Relaxed structures from a DFT study of Sc on Dy's site in Dy2O3 (Ia-3)

They can include metastable forms and reference structures, such as a clean host or a free molecule. Learned potentials proposed many of the starting structures, and made any amorphous part.

A periodic cell (Dy31O48Sc), relaxed in r2SCAN:
80
Lattice="0 0 -10.5989 0 10.5989 0 10.5989 0 0" pbc="T T T"
Dy 7.979 2.271 -10.59
Dy 2.637 2.979 -10.585
O 3.82 1.376 -9.556
O 6.808 3.921 -9.559
O 1.493 6.693 -9.563
O 9.164 9.264 -9.639
O 9.641 1.428 -9.27
O 1.042 3.82 -9.225
O 6.348 6.804 -9.236
O 4.23 9.105 -9.232
O 1.332 9.639 -9.17
O 6.692 1.038 -9.106
O 3.925 4.254 -9.102
O 9.228 6.367 -9.11
Dy 5.31 2.652 -8.296
Dy 0.009 7.981 -8.331
Dy 2.98 0.014 -7.964
Dy 7.61 5.305 -7.956
Dy 8.326 10.585 -7.983
Dy 2.304 5.31 -7.95
Dy 0.014 2.637 -7.62
Dy 5.293 7.953 -7.615
O 1.377 1.044 -6.782
O 9.232 4.248 -6.808
O 3.923 6.349 -6.795
O 6.676 9.556 -6.811
O 4.254 1.499 -6.674
O 6.349 3.806 -6.676
O 1.041 6.809 -6.681
O 9.56 9.104 -6.694
O 9.105 1.369 -6.371
O 6.79 6.673 -6.351
O 3.793 9.234 -6.353
O 1.497 3.926 -6.348
Dy 5.298 0 -5.301
Dy 10.598 0 -5.303
Dy 2.65 2.305 -5.291
Dy 7.953 2.985 -5.307
Dy 5.297 5.299 -5.303
Dy 10.597 5.3 -5.302
Dy 2.643 7.614 -5.297
Dy 7.946 8.292 -5.313
O 6.804 1.366 -4.252
O 3.805 3.925 -4.252
O 9.097 6.67 -4.257
O 1.491 9.231 -4.236
O 1.037 1.494 -3.908
O 9.556 3.789 -3.923
O 4.247 6.792 -3.929
O 6.344 9.098 -3.93
O 3.92 1.042 -3.792
O 6.673 4.25 -3.81
O 1.365 6.35 -3.797
O 9.221 9.554 -3.821
Dy 5.304 2.645 -2.989
Dy 10.585 7.961 -2.983
Dy 8.292 5.287 -2.653
Dy 2.269 0.011 -2.619
Dy 2.986 5.293 -2.648
Dy 7.617 10.586 -2.641
Dy 10.585 2.617 -2.273
Dy 5.287 7.947 -2.309
O 1.368 4.23 -1.494
O 6.67 6.345 -1.503
O 3.907 9.562 -1.498
O 9.263 0.961 -1.434
O 6.365 1.493 -1.37
O 4.247 3.792 -1.368
O 9.553 6.781 -1.379
O 0.963 9.164 -1.339
O 1.429 1.333 -0.959
O 9.103 3.906 -1.039
O 3.788 6.677 -1.045
O 6.778 9.222 -1.049
Sc 0.001 0.005 0.001
Dy 5.298 5.299 -0.004
Dy 10.597 5.3 -0.003
Dy 7.96 7.62 -0.016
Dy 2.616 8.326 -0.016
Dy 5.298 10.597 -0.002

A periodic cell (Dy31O48Sc, charge +2), relaxed in r2SCAN with forces of up to 0.39 eV/Å left:
80
Lattice="0 0 -10.5989 0 10.5989 0 10.5989 0 0" pbc="T T T"
Dy 2.631 2.987 -10.589
Dy 2.904 8.123 -10.546
O 1.281 9.571 -9.714
O 3.821 1.381 -9.569
O 9.127 9.334 -9.611
O 6.804 3.932 -9.548
O 1.523 6.681 -9.532
O 9.558 1.52 -9.262
O 1.04 3.816 -9.221
O 6.326 6.808 -9.241
O 4.259 9.113 -9.176
O 6.673 1.057 -9.113
O 3.928 4.265 -9.117
O 9.225 6.397 -9.101
Dy 10.563 7.938 -8.375
Dy 5.309 2.677 -8.299
Dy 8.29 0.01 -7.948
Dy 3.078 0.075 -7.926
Dy 2.316 5.3 -7.935
Dy 7.609 5.309 -7.947
Dy 0.01 2.651 -7.609
Dy 5.309 7.932 -7.578
O 1.372 0.955 -6.855
O 9.229 4.244 -6.823
O 3.915 6.359 -6.775
O 6.677 9.56 -6.797
O 4.246 1.473 -6.695
O 6.346 3.806 -6.681
O 1.031 6.829 -6.692
O 9.587 9.106 -6.71
O 9.138 1.358 -6.333
O 1.492 3.898 -6.346
O 6.805 6.669 -6.341
O 3.776 9.245 -6.33
Dy 2.648 2.303 -5.293
Dy 7.95 2.985 -5.313
Dy 0.003 5.287 -5.337
Dy 5.298 5.292 -5.306
Dy 2.641 7.618 -5.275
Dy 7.957 8.299 -5.337
Dy 0.008 10.586 -5.281
Dy 5.31 10.582 -5.287
O 6.791 1.364 -4.264
O 3.807 3.898 -4.278
O 9.123 6.683 -4.259
O 6.355 9.094 -3.95
O 1.5 9.214 -4.01
O 1.062 1.498 -3.925
O 9.548 3.809 -3.947
O 4.239 6.776 -3.941
O 3.913 1.031 -3.774
O 6.674 4.253 -3.806
O 1.35 6.324 -3.815
O 9.227 9.534 -3.81
Dy 5.31 2.652 -3
Dy 10.511 7.853 -3.042
Dy 2.989 5.255 -2.682
Dy 8.282 5.281 -2.658
Dy 7.598 10.586 -2.668
Dy 2.353 0.082 -2.586
Dy 5.325 7.923 -2.356
Dy 10.588 2.671 -2.319
O 9.213 1.023 -1.472
O 1.361 4.25 -1.498
O 6.701 6.355 -1.503
O 3.903 9.49 -1.476
O 6.345 1.493 -1.38
O 4.241 3.767 -1.383
O 9.576 6.815 -1.366
O 9.096 3.932 -1.052
O 3.865 6.598 -1.101
O 6.778 9.23 -1.069
O 1.361 1.361 -0.979
O 1.031 9.189 -0.607
Dy 5.321 0.015 -0.009
Sc 10.364 0.256 -0.007
Dy 7.9 2.341 -0.009
Dy 0.007 5.289 -0.003
Dy 5.335 5.257 -0.028
Dy 7.937 7.645 -0.016

A periodic cell (Dy31O48Sc, charge -2), relaxed in r2SCAN with forces of up to 0.17 eV/Å left:
80
Lattice="0 0 -10.5989 0 10.5989 0 10.5989 0 0" pbc="T T T"
Dy 7.98 2.292 -10.593
Dy 7.965 7.651 -10.593
Sc 0.136 0.136 -10.464
Dy 2.511 2.9 -10.419
O 3.982 1.409 -9.67
O 6.803 3.938 -9.557
O 1.502 6.71 -9.56
O 9.164 9.273 -9.579
O 9.544 1.468 -9.245
O 0.929 3.983 -9.19
O 6.34 6.822 -9.23
O 4.241 9.138 -9.23
O 6.71 1.038 -9.096
O 3.906 4.28 -9.095
O 9.216 6.389 -9.111
O 1.353 9.545 -9.133
Dy 5.306 2.664 -8.313
Dy 0.006 7.981 -8.307
Dy 2.9 0.179 -8.087
Dy 7.624 5.311 -7.95
Dy 8.328 10.597 -7.965
Dy 2.285 5.307 -7.935
Dy 0.179 2.513 -7.7
Dy 5.263 7.983 -7.611
O 9.237 4.273 -6.806
O 3.921 6.356 -6.783
O 6.679 9.551 -6.806
O 4.28 1.504 -6.692
O 6.356 3.815 -6.678
O 1.042 6.805 -6.661
O 9.558 9.098 -6.656
O 1.409 0.931 -6.617
O 9.139 1.368 -6.358
O 1.503 3.907 -6.318
O 6.782 6.679 -6.344
O 3.793 9.237 -6.326
Dy 10.587 0 -5.252
Dy 2.664 2.287 -5.292
Dy 7.984 2.988 -5.335
Dy 5.294 5.294 -5.305
Dy 10.592 5.28 -5.315
Dy 2.649 7.625 -5.288
Dy 7.947 8.283 -5.3
Dy 5.284 10.592 -5.319
O 6.821 1.369 -4.259
O 3.816 3.922 -4.243
O 9.103 6.669 -4.248
O 1.488 9.217 -4.211
O 1.04 1.503 -3.889
O 9.552 3.794 -3.92
O 4.254 6.782 -3.919
O 6.35 9.102 -3.93
O 3.939 1.043 -3.794
O 6.68 4.255 -3.817
O 1.369 6.34 -3.777
O 9.219 9.524 -3.782
Dy 5.311 2.65 -2.974
Dy 0.006 7.967 -2.947
Dy 8.283 5.299 -2.651
Dy 2.293 0.007 -2.619
Dy 7.651 0.006 -2.633
Dy 2.988 5.263 -2.615
Dy 10.597 2.634 -2.271
Dy 5.298 7.947 -2.316
O 1.368 4.241 -1.461
O 6.668 6.35 -1.497
O 3.942 9.558 -1.501
O 9.273 1.02 -1.433
O 6.388 1.488 -1.382
O 4.272 3.793 -1.362
O 9.523 6.818 -1.38
O 1.021 9.166 -1.326
O 1.468 1.353 -1.055
O 6.815 9.219 -1.076
O 9.098 3.942 -1.04
O 3.793 6.679 -1.046
Dy -0.001 5.348 -0.013
Dy 5.279 5.284 -0.006
Dy 2.634 8.327 -0.002
Dy 5.347 10.587 0

A periodic cell (Dy31O48Sc), relaxed in r2SCAN:
80
Lattice="0 0 -10.5989 0 10.5989 0 10.5989 0 0" pbc="T T T"
Dy 0.029 0.021 -10.577
Dy 5.279 0.013 -10.58
Dy 2.643 2.982 -10.589
Dy 7.95 7.617 -10.595
Dy 2.66 8.319 -10.572
O 6.789 3.929 -9.555
O 1.499 6.688 -9.551
O 9.131 9.235 -9.555
O 3.741 1.332 -9.493
O 9.55 1.502 -9.225
O 1.039 3.81 -9.232
O 6.33 6.809 -9.23
O 4.231 9.167 -9.184
O 6.667 1.049 -9.102
O 3.921 4.246 -9.103
O 9.229 6.358 -9.097
O 1.443 9.614 -9.043
Dy 5.279 2.633 -8.287
Dy 0.023 7.968 -8.288
Sc 3.011 0 -7.953
Dy 8.293 -0.001 -7.951
Dy 2.304 5.299 -7.951
Dy 7.605 5.301 -7.951
Dy 0.024 2.63 -7.614
Dy 5.279 7.968 -7.616
O 1.443 0.985 -6.858
O 9.228 4.24 -6.808
O 3.92 6.353 -6.799
O 6.667 9.551 -6.799
O 4.233 1.433 -6.719
O 6.332 3.791 -6.673
O 1.04 6.79 -6.671
O 9.551 9.096 -6.677
O 1.499 3.911 -6.351
O 3.734 9.27 -6.412
O 9.13 1.363 -6.347
O 6.788 6.671 -6.347
Dy 2.659 2.28 -5.332
Dy 7.95 2.982 -5.308
Dy 5.294 5.301 -5.305
Dy 10.597 5.292 -5.303
Dy 2.643 7.618 -5.313
Dy 7.947 8.289 -5.302
Dy 0.027 10.579 -5.325
Dy 5.28 10.587 -5.322
O 6.785 1.364 -4.271
O 3.798 3.918 -4.266
O 9.104 6.671 -4.255
O 1.501 9.22 -4.242
O 1.047 1.492 -3.954
O 9.549 3.8 -3.932
O 4.248 6.803 -3.933
O 6.337 9.098 -3.931
O 3.923 1.035 -3.82
O 6.67 4.252 -3.809
O 1.37 6.343 -3.809
O 9.232 9.557 -3.813
Dy 5.294 2.646 -3.003
Dy 0.001 7.951 -2.986
Dy 2.307 0 -2.652
Dy 7.604 0 -2.653
Dy 2.99 5.3 -2.652
Dy 8.288 5.299 -2.651
Dy 0 2.648 -2.318
Dy 5.293 7.953 -2.302
O 9.232 1.042 -1.491
O 1.371 4.255 -1.495
O 6.67 6.347 -1.495
O 3.924 9.563 -1.485
O 6.337 1.499 -1.373
O 4.249 3.795 -1.372
O 9.548 6.8 -1.372
O 1.046 9.106 -1.349
O 1.501 1.38 -1.062
O 9.105 3.929 -1.047
O 3.798 6.68 -1.037
O 6.786 9.234 -1.037
Dy 7.947 2.31 -0.003
Dy -0.001 5.307 -0.001
Dy 5.295 5.297 -0.001

A periodic cell (Dy31O48Sc, charge +2), relaxed in r2SCAN:
80
Lattice="0 0 -10.5989 0 10.5989 0 10.5989 0 0" pbc="T T T"
Dy 2.654 2.984 -10.595
Dy 7.956 7.623 -10.594
O 3.792 1.335 -9.505
O 6.784 3.929 -9.548
O 1.492 6.8 -9.502
O 9.18 9.232 -9.542
O 9.51 1.53 -9.253
O 1.039 3.847 -9.248
O 6.329 6.817 -9.233
O 4.154 9.154 -9.194
O 6.663 1.044 -9.099
O 3.922 4.254 -9.109
O 9.223 6.347 -9.075
O 1.236 10.094 -8.517
Dy 5.29 2.656 -8.291
Dy 10.534 7.896 -8.213
Sc 3.248 0.001 -7.95
Dy 8.296 0 -7.948
Dy 2.31 5.299 -7.948
Dy 7.589 5.299 -7.948
Dy 10.534 2.704 -7.684
Dy 5.29 7.942 -7.606
O 1.234 0.502 -7.384
O 9.223 4.252 -6.822
O 3.922 6.344 -6.788
O 6.664 9.555 -6.798
O 4.155 1.444 -6.703
O 6.329 3.782 -6.664
O 1.039 6.752 -6.649
O 9.51 9.07 -6.644
O 9.18 1.367 -6.354
O 1.492 3.798 -6.394
O 3.793 9.263 -6.391
O 6.783 6.67 -6.349
Dy 7.956 2.976 -5.302
Dy 0.007 5.275 -5.28
Dy 5.318 5.31 -5.298
Dy 2.655 7.615 -5.301
Dy 7.933 8.26 -5.29
Dy 10.555 10.513 -5.263
Dy 5.311 10.583 -5.288
Dy 2.748 2.373 -5.228
O 6.809 1.363 -4.264
O 3.816 3.927 -4.245
O 9.133 6.665 -4.249
O 1.499 9.217 -4.217
O 1.076 1.491 -4.041
O 9.553 3.793 -3.936
O 4.26 6.799 -3.932
O 6.352 9.11 -3.928
O 3.955 1.06 -3.785
O 6.685 4.252 -3.807
O 1.383 6.335 -3.8
O 9.244 9.546 -3.797
Dy 5.337 2.655 -2.968
Dy 0.016 7.927 -2.96
Dy 2.334 0 -2.649
Dy 7.612 0 -2.649
Dy 3.001 5.299 -2.649
Dy 8.296 5.299 -2.649
Dy 0.016 2.672 -2.337
Dy 5.338 7.944 -2.329
O 9.244 1.054 -1.501
O 1.383 4.264 -1.497
O 6.685 6.346 -1.491
O 3.955 9.539 -1.513
O 6.351 1.488 -1.37
O 4.26 3.799 -1.366
O 9.553 6.806 -1.362
O 1.075 9.108 -1.257
O 1.499 1.382 -1.081
O 3.816 6.672 -1.053
O 9.133 3.934 -1.048
O 6.809 9.236 -1.033
Dy 2.747 8.225 -0.07
Dy 5.311 0.015 -0.01
Dy 10.555 0.086 -0.035
Dy 7.932 2.339 -0.008
Dy 0.007 5.324 -0.017
Dy 5.319 5.289 0

A periodic cell (Dy31O48Sc, charge -2), relaxed in r2SCAN with forces of up to 0.28 eV/Å left:
80
Lattice="0 0 -10.5989 0 10.5989 0 10.5989 0 0" pbc="T T T"
Dy 7.939 7.64 -10.585
Dy 2.667 8.325 -10.571
Dy 5.32 10.584 -10.585
Dy 0.126 0.138 -10.489
Dy 2.506 2.906 -10.448
O 3.925 1.391 -9.659
O 6.775 3.941 -9.564
O 1.491 6.712 -9.567
O 9.135 9.257 -9.543
O 9.447 1.536 -9.226
O 0.923 3.978 -9.209
O 6.319 6.814 -9.231
O 4.238 9.17 -9.211
O 6.68 1.043 -9.107
O 3.886 4.259 -9.101
O 9.206 6.387 -9.103
O 1.431 9.534 -9.044
Dy 5.277 2.636 -8.322
Dy 0.013 7.977 -8.288
Sc 2.774 0.317 -8.192
Dy 8.293 0.01 -7.956
Dy 2.272 5.307 -7.951
Dy 7.601 5.309 -7.955
Dy 0.152 2.522 -7.711
Dy 5.228 8.004 -7.599
O 4.192 1.441 -6.779
O 9.216 4.27 -6.813
O 3.906 6.323 -6.796
O 6.678 9.555 -6.815
O 1.424 0.904 -6.706
O 6.329 3.788 -6.683
O 1.026 6.788 -6.667
O 9.542 9.092 -6.663
O 9.137 1.362 -6.353
O 1.492 3.896 -6.347
O 6.773 6.672 -6.344
O 3.874 9.134 -6.196
Dy 5.261 10.585 -5.362
Dy 2.654 2.264 -5.338
Dy 7.971 2.984 -5.341
Dy 5.282 5.287 -5.314
Dy 10.582 5.275 -5.328
Dy 2.648 7.595 -5.287
Dy 7.934 8.286 -5.305
Dy 0.003 10.579 -5.29
O 6.806 1.377 -4.272
O 3.795 3.907 -4.266
O 9.098 6.673 -4.261
O 1.478 9.198 -4.228
O 1.03 1.499 -3.951
O 9.536 3.807 -3.94
O 4.251 6.756 -3.91
O 6.346 9.108 -3.934
O 3.932 1.043 -3.835
O 6.668 4.255 -3.82
O 1.351 6.318 -3.777
O 9.22 9.535 -3.793
Dy 5.292 2.645 -2.993
Dy 0.002 7.957 -2.966
Dy 7.622 0.014 -2.657
Dy 8.269 5.312 -2.662
Dy 2.318 10.591 -2.669
Dy 2.985 5.26 -2.622
Dy 10.596 2.66 -2.328
Dy 5.296 7.947 -2.324
O 9.242 1.08 -1.49
O 1.348 4.259 -1.471
O 6.656 6.347 -1.496
O 3.944 9.553 -1.512
O 6.356 1.489 -1.395
O 4.262 3.795 -1.374
O 9.507 6.835 -1.382
O 1.064 9.128 -1.343
O 1.518 1.397 -1.174
O 9.083 3.959 -1.063
O 6.812 9.223 -1.072
O 3.79 6.679 -1.043
Dy 7.933 2.328 -0.02
Dy 5.261 5.287 -0.003
Dy 10.58 5.355 -0.02

A periodic cell (Dy31O48Sc, charge -1, atomic moments summing to 0.6 μB), relaxed in r2SCAN with forces of up to 0.18 eV/Å left:
80
Lattice="0 0 -10.5989 0 10.5989 0 10.5989 0 0" pbc="T T T"
Dy 5.301 0.005 -10.594
Dy 7.945 7.635 -10.594
Dy 2.657 8.32 -10.574
Dy 0.104 0.104 -10.501
Dy 2.57 2.938 -10.513
O 3.856 1.356 -9.569
O 6.78 3.94 -9.563
O 1.49 6.699 -9.564
O 9.135 9.254 -9.549
O 9.476 1.524 -9.218
O 0.985 3.916 -9.222
O 6.317 6.818 -9.234
O 4.226 9.186 -9.201
O 6.673 1.044 -9.111
O 3.903 4.249 -9.093
O 9.21 6.375 -9.104
O 1.436 9.539 -9.038
Dy 5.287 2.636 -8.305
Dy 0.012 7.973 -8.289
Sc 2.916 0.133 -8.059
Dy 8.286 0.006 -7.954
Dy 2.288 5.314 -7.955
Dy 7.605 5.304 -7.955
Dy 0.099 2.564 -7.668
Dy 5.245 7.992 -7.62
O 9.234 4.242 -6.824
O 3.914 6.355 -6.8
O 6.659 9.553 -6.807
O 1.428 0.944 -6.739
O 4.212 1.459 -6.745
O 6.332 3.797 -6.679
O 1.03 6.79 -6.67
O 9.535 9.093 -6.669
O 9.134 1.363 -6.351
O 1.505 3.904 -6.358
O 6.777 6.675 -6.351
O 3.746 9.258 -6.378
Dy 5.254 10.589 -5.35
Dy 2.65 2.274 -5.324
Dy 7.959 2.983 -5.331
Dy 5.286 5.301 -5.31
Dy 10.592 5.281 -5.319
Dy 2.641 7.626 -5.317
Dy 7.934 8.289 -5.302
Dy 0.011 10.577 -5.304
O 6.786 1.372 -4.279
O 3.797 3.921 -4.262
O 9.101 6.67 -4.266
O 1.485 9.21 -4.231
O 1.03 1.494 -3.946
O 9.54 3.803 -3.94
O 4.243 6.797 -3.932
O 6.325 9.109 -3.94
O 3.924 1.039 -3.827
O 6.665 4.256 -3.817
O 1.361 6.334 -3.801
O 9.217 9.541 -3.798
Dy 5.287 2.649 -2.999
Dy 10.597 7.956 -2.975
Dy 7.612 0.01 -2.657
Dy 8.277 5.307 -2.66
Dy 2.308 10.595 -2.659
Dy 2.981 5.281 -2.64
Dy 10.594 2.654 -2.323
Dy 5.292 7.951 -2.314
O 9.239 1.06 -1.484
O 1.357 4.259 -1.482
O 6.66 6.344 -1.496
O 3.933 9.557 -1.501
O 6.346 1.498 -1.391
O 4.236 3.784 -1.36
O 9.524 6.819 -1.38
O 1.052 9.124 -1.34
O 1.515 1.394 -1.134
O 9.09 3.946 -1.059
O 6.798 9.23 -1.06
O 3.792 6.678 -1.045
Dy 7.94 2.319 -0.013
Dy 5.273 5.292 -0.003
Dy 10.583 5.331 -0.01

A periodic cell (Dy31O48Sc, charge +2), relaxed in r2SCAN:
80
Lattice="0 0 -10.5989 0 10.5989 0 10.5989 0 0" pbc="T T T"
Sc 10.484 0.069 -10.496
Dy 0.077 5.262 -10.546
Dy 7.901 7.701 -10.539
Dy 2.681 8.244 -10.547
O 3.808 1.367 -9.563
O 6.811 3.93 -9.565
O 9.114 9.311 -9.576
O 1.535 6.66 -9.512
O 9.618 1.453 -9.274
O 1.056 3.81 -9.245
O 9.227 6.369 -9.165
O 6.343 6.826 -9.239
O 4.235 9.089 -9.237
O 1.325 9.635 -9.229
O 6.682 1.046 -9.137
O 3.929 4.246 -9.139
Dy 5.305 2.651 -8.305
Dy 0.009 7.982 -8.336
Dy 2.966 0.01 -7.977
Dy 8.283 0.002 -7.955
Dy 7.621 5.306 -7.968
Dy 2.335 5.301 -7.94
Dy 0.013 2.645 -7.631
Dy 5.29 7.952 -7.611
O 1.372 1.05 -6.809
O 9.233 4.247 -6.832
O 3.929 6.349 -6.795
O 6.67 9.553 -6.806
O 4.25 1.497 -6.692
O 6.347 3.807 -6.695
O 1.032 6.808 -6.674
O 9.561 9.103 -6.688
O 9.117 1.373 -6.384
O 1.489 3.924 -6.366
O 6.798 6.67 -6.357
O 3.784 9.234 -6.36
Dy 7.942 2.954 -5.355
Dy 5.301 0 -5.329
Dy 10.591 0.033 -5.336
Dy 2.656 2.333 -5.336
Dy 0.006 5.262 -5.334
Dy 5.291 5.296 -5.331
Dy 2.673 7.602 -5.315
Dy 7.918 8.297 -5.325
O 6.796 1.362 -4.266
O 3.811 3.925 -4.267
O 9.077 6.647 -4.19
O 1.516 9.249 -4.185
O 9.532 3.748 -3.952
O 1.058 1.525 -3.939
O 4.261 6.779 -3.93
O 6.334 9.107 -3.932
O 9.215 9.576 -3.866
O 3.925 1.057 -3.813
O 6.661 4.228 -3.831
O 1.375 6.322 -3.845
Dy 10.593 7.955 -3.209
Dy 5.3 2.641 -3.004
Dy 8.204 5.185 -2.753
Dy 2.369 0.096 -2.723
Dy 2.991 5.279 -2.663
Dy 7.612 10.594 -2.655
Dy 10.585 2.607 -2.295
Dy 5.296 7.944 -2.316
O 1.373 4.196 -1.498
O 6.812 6.394 -1.492
O 3.806 9.511 -1.5
O 9.246 0.984 -1.419
O 6.356 1.502 -1.385
O 4.256 3.783 -1.381
O 9.111 4.01 -1.066
O 10.11 7.393 -1.083
O 0.481 8.564 -1.083
O 1.415 1.198 -1.001
O 3.834 6.654 -1.048
O 6.744 9.244 -1.048
Dy 5.278 0.016 -0.013
Dy 7.947 2.306 -0.008
Dy 2.658 2.947 -0.009
Dy 5.319 5.28 -0.01

A periodic cell (Dy63O96Sc, charge +2), relaxed in r2SCAN with forces of up to 0.18 eV/Å left:
160
Lattice="-10.5989 -10.5989 0 -10.5989 0 -10.5989 0 -10.5989 -10.5989" pbc="T T T"
O -12.066 -11.862 -20.22
O -14.85 -14.384 -19.824
O -17.279 -16.94 -19.697
Dy -13.593 -15.894 -18.55
Dy -12.933 -10.591 -18.553
Dy -15.918 -13.249 -18.199
Dy -10.602 -7.94 -18.214
O -9.234 -9.637 -17.503
O -17.291 -14.839 -17.371
O -14.541 -11.636 -17.399
O -16.948 -19.734 -17.319
O -14.854 -17.399 -17.284
O -11.637 -12.1 -17.337
O -19.71 -17.304 -16.951
O -14.409 -14.529 -16.951
O -12.092 -9.23 -16.966
Dy -13.246 -18.205 -15.902
Dy -15.899 -15.906 -15.914
Dy -10.607 -15.88 -15.918
Dy -18.551 -13.583 -15.854
Dy -13.241 -12.909 -15.925
Dy -15.901 -10.6 -15.886
Dy -10.6 -10.622 -15.92
Dy -7.948 -8.311 -15.909
Dy -10.589 -5.333 -15.903
O -14.401 -19.836 -14.862
O -17.402 -17.302 -14.886
O -12.097 -14.518 -14.867
O -9.106 -11.971 -14.863
O -14.409 -9.228 -14.847
O -9.559 -9.103 -14.566
O -11.64 -17.388 -14.541
O -16.95 -14.428 -14.531
O -14.839 -12.104 -14.543
O -11.651 -6.798 -14.52
O -14.53 -16.947 -14.409
O -19.841 -14.877 -14.383
O -9.232 -14.854 -14.418
O -11.966 -11.641 -14.436
O -6.677 -9.568 -14.43
Dy -15.9 -18.563 -13.613
Dy -10.6 -13.249 -13.596
Dy -18.198 -15.953 -13.273
Dy -12.902 -15.891 -13.265
Dy -13.572 -10.601 -13.261
Dy -8.296 -10.607 -13.254
Dy -3.022 -10.613 -13.246
Dy -12.918 -5.327 -13.226
Dy -10.617 -18.517 -12.901
Dy -15.852 -13.278 -12.95
Dy -5.319 -13.251 -12.901
Dy -10.593 -7.961 -12.913
O -11.99 -20.179 -12.063
O -9.236 -16.951 -12.093
O -14.505 -14.86 -12.1
O -17.285 -11.721 -12.066
O -6.684 -11.64 -12.091
O -11.967 -9.553 -12.094
O -9.227 -6.345 -12.087
O -11.642 -14.4 -11.972
O -9.559 -12.095 -11.973
O -14.841 -9.11 -11.963
O -4.265 -9.103 -11.979
O -6.345 -6.835 -11.983
O -11.62 -3.786 -11.944
O -17.326 -14.609 -11.693
O -14.395 -11.979 -11.661
O -9.103 -9.229 -11.656
O -12.115 -17.272 -11.65
O -6.803 -14.525 -11.64
O -3.83 -11.964 -11.64
O -12.081 -6.668 -11.632
O -20.154 -12.006 -11.176
Sc -10.837 -20.941 -10.599
Dy -7.972 -18.199 -10.584
Dy -15.853 -15.959 -10.619
Dy -10.61 -15.887 -10.592
Dy -5.308 -15.886 -10.598
Dy -13.244 -13.592 -10.592
Dy -7.961 -12.905 -10.591
Dy -15.847 -10.593 -10.61
Dy -10.596 -10.605 -10.595
Dy -5.329 -10.595 -10.588
Dy -13.227 -8.296 -10.59
Dy -2.719 -8.258 -10.606
Dy -7.948 -7.619 -10.593
Dy -10.582 -5.326 -10.589
Dy -13.267 -2.953 -10.606
Dy -18.278 -13.086 -10.539
O -9.306 -1.018 -9.699
O -17.366 -9.224 -9.59
O -14.398 -6.665 -9.564
O -9.112 -14.524 -9.538
O -12.097 -11.973 -9.532
O -6.811 -9.226 -9.526
O -3.801 -6.676 -9.525
O -9.069 -3.921 -9.533
O -1.053 -9.076 -9.266
O -9.564 -17.383 -9.219
O -14.878 -14.41 -9.231
O -16.923 -12.092 -9.18
O -6.358 -12.09 -9.212
O -11.634 -9.106 -9.209
O -9.551 -6.797 -9.213
O -11.978 -14.852 -9.093
O -9.234 -11.641 -9.092
O -14.512 -9.564 -9.098
O -3.942 -9.537 -9.104
O -6.664 -6.341 -9.11
O -11.965 -4.207 -9.097
Dy -10.633 -2.662 -8.377
Dy -10.598 -13.247 -8.272
Dy -5.317 -7.95 -8.261
Dy -15.873 -7.927 -8.319
Dy -8.294 -15.887 -7.941
Dy -12.883 -10.598 -7.928
Dy -7.621 -10.601 -7.928
Dy -18.113 -10.532 -7.947
Dy -8.281 -5.314 -7.929
Dy -2.991 -5.299 -7.933
Dy -10.589 -7.962 -7.586
Dy -5.27 -2.671 -7.571
O -14.506 -11.651 -6.78
O -11.971 -6.35 -6.813
O -1.371 -6.349 -6.793
O -6.665 -4.258 -6.785
O -9.226 -9.572 -6.739
O -4.255 -6.794 -6.655
O -9.566 -3.772 -6.712
O -9.555 -14.399 -6.637
O -11.615 -12.089 -6.628
O -6.352 -9.1 -6.637
O -6.797 -1.365 -6.362
O -6.827 -11.963 -6.303
O -12.065 -9.24 -6.296
O -9.098 -6.673 -6.327
O -3.786 -3.931 -6.322
Dy -13.249 -12.901 -5.296
Dy -7.951 -8.283 -5.271
Dy -2.652 -7.617 -5.296
Dy -5.301 -5.304 -5.279
Dy -7.957 -2.99 -5.305
Dy -5.29 -0.018 -5.291
Dy -10.588 -10.594 -5.242
O -6.785 -6.675 -4.237
O -1.472 -3.925 -4.229
O -9.096 -11.988 -3.976
O -9.531 -9.105 -3.871
O -6.353 -3.8 -3.925
O -4.258 -1.5 -3.924
O -11.973 -11.669 -3.759
O -3.919 -6.342 -3.788
O -6.679 -9.558 -3.736
Dy -10.684 -13.347 -3.02
Dy -5.287 -7.934 -2.969
Dy -8.241 -10.512 -2.558
Dy -7.617 -5.296 -2.648
O -3.916 -4.241 -1.486
O -6.357 -6.799 -1.36
O -9.241 -9.238 -0.953
